Simulation summary

CuPt-ordered InAlP₂ (R3m, rhombohedral) by SCAN (remark: doubtful: it includes the strain energy of another functional's geometry) → enthalpy of formation -0.53 eV atom⁻¹
tetragonal Si₃Sn (P4̄m2, tetragonal), biaxial ε∥ = -1.6%, (001) plane by DFT (PBE) → mean atomic volume 23.4 Å3/atom
trigonal CdZnTe₂ (P3m1, trigonal) by Stillinger-Weber (force field) → mean atomic volume 31.0 Å3/atom
YNbO4 (P-4m2) by r2SCAN meta-GGA → enthalpy of formation -3.22 eV atom⁻¹
rhombohedral PbMgSeTe (R3m, rhombohedral) by DFT-LDA (remark: without LO-TO splitting) → highest-frequency Γ mode without LO–TO splitting 299 cm⁻¹
rock-salt ZrN (Fm-3m) by revTPSS → mean atomic volume 12.0 Å3/atom; vs lab value: volume 11.99 Å³/atom (diffraction)
tetragonal Cd₂Au (I4/mcm, tetragonal) by PBE+D3(BJ) → D(E) averaged from about 0.2 eV below to about 0.2 eV above EF 0.349 states/eV per atom
anatase hafnia, biaxial ε∥ = +1%, (001) plane by r2SCAN meta-GGA → mean atomic volume 13.9 Å3/atom; vs lab value: unstrained HfO2 (P21/c): volume 11.53 Å³/atom (diffraction)
tetragonal Ca₃Cu₂O₄Cl₂ (I4/mmm, tetragonal) by DFT-LDA → mean atomic volume 13.3 Å3/atom
monoclinic Hf₅S₆Se₂Te₂ (Cm, monoclinic), uniaxial strain ∥ [100]: +2%, transverse dimensions constant by PBE+D3(BJ) → ⟨dNN⟩ 2.591 Å, distance from hafnium to the closest atom in its first coordination shell 2.510 Å, maximum first-shell Hf–neighbour separation r_max 2.897 Å
SnSi4C5 (R3m), -1.5% biaxial strain in the (0001) plane by HSE06 hybrid DFT → calculated energy band gap 1.33 eV
monoclinic PtNi₃Si₄ (Pm, monoclinic), biaxial ε∥ = +1.5%, (001) plane by GFN1-xTB (tight binding) (remark: doubtful: it relaxed to a cell whose proportions differ from the given one's by over 8%) → mean atomic volume 14.7 Å3/atom
cubic BTO (Pm3̄m, cubic), biaxial ε∥ = +2%, (001) plane by PET-OMat-S (machine-learned potential) (remark: without LO-TO splitting) → highest-frequency Γ mode without LO–TO splitting 451 cm⁻¹; vs lab value: unstrained BaTiO3 (P4mm): highest zone-centre phonon 519 cm⁻¹ (polycrystal, Raman)
orthorhombic Pb₃HfTi₂O₉ (Pmm2, orthorhombic) by DFT-LDA (remark: doubtful) → harmonic average of the effective mass of holes over crystal directions 0.469 mₑ
hexagonal WMoS₄ (P6̄m2, hexagonal), biaxial ε∥ = -3%, (0001) plane by GFN1-xTB (tight binding) (remark: doubtful: it relaxed to a cell whose proportions differ from the given one's by over 8%) → harmonic average of the effective mass of holes over crystal directions 0.968 mₑ, E_strained − E_unstrained 21.98 meV atom⁻¹, average in-plane stress (σxx + σyy)/2 (tensile > 0) -7.153 GPa
α-quartz silicon dioxide, at 20 GPa by non-SCC DFTB (tight binding) → mean atomic volume 9.3 Å3/atom; vs lab value: SiO2 (P3221) at ambient pressure: volume 12.56 Å³/atom (diffraction)
ZrSn₃S₈, ultrathin sheet by DFT (PBEsol) → conduction band minimum below the vacuum level 5.89 eV
monoclinic In₂PAs (Cm, monoclinic), biaxial ε∥ = +1.6%, (001) plane by DFT (PBEsol) → mean atomic volume 27.4 Å3/atom
Zr2IrRuNi2Si4 (C222) by PET-OMat-S (machine-learned potential) → bulk modulus B0 178 GPa
Zr3TiO8 (Pm-3m) by DFT (PBEsol) → mean atomic volume 10.4 Å3/atom
Sn5SiGe6 (P31m), +2% biaxial strain in the (0001) plane by DFT (PBE) → average in-plane stress (σxx + σyy)/2 (tensile > 0) 2.165 GPa
austenite (iron) by DFT-LDA (remark: not the ground state; doubtful) → mean atomic volume 9.6 Å3/atom; vs lab value: volume 11.58 Å³/atom (diffraction)
B11 TiAg (P4/nmm, tetragonal), uniaxial strain ∥ [100]: +1.5%, transverse dimensions constant by DFT (PBEsol) → softest optical mode frequency at q = 0 (negative if unstable) 95.00 cm⁻¹
orthorhombic EuY₃Pd₄Ge₄ (Pmmn, orthorhombic) by PBE+U → maximum atom-resolved spin moment 6.680 μ_B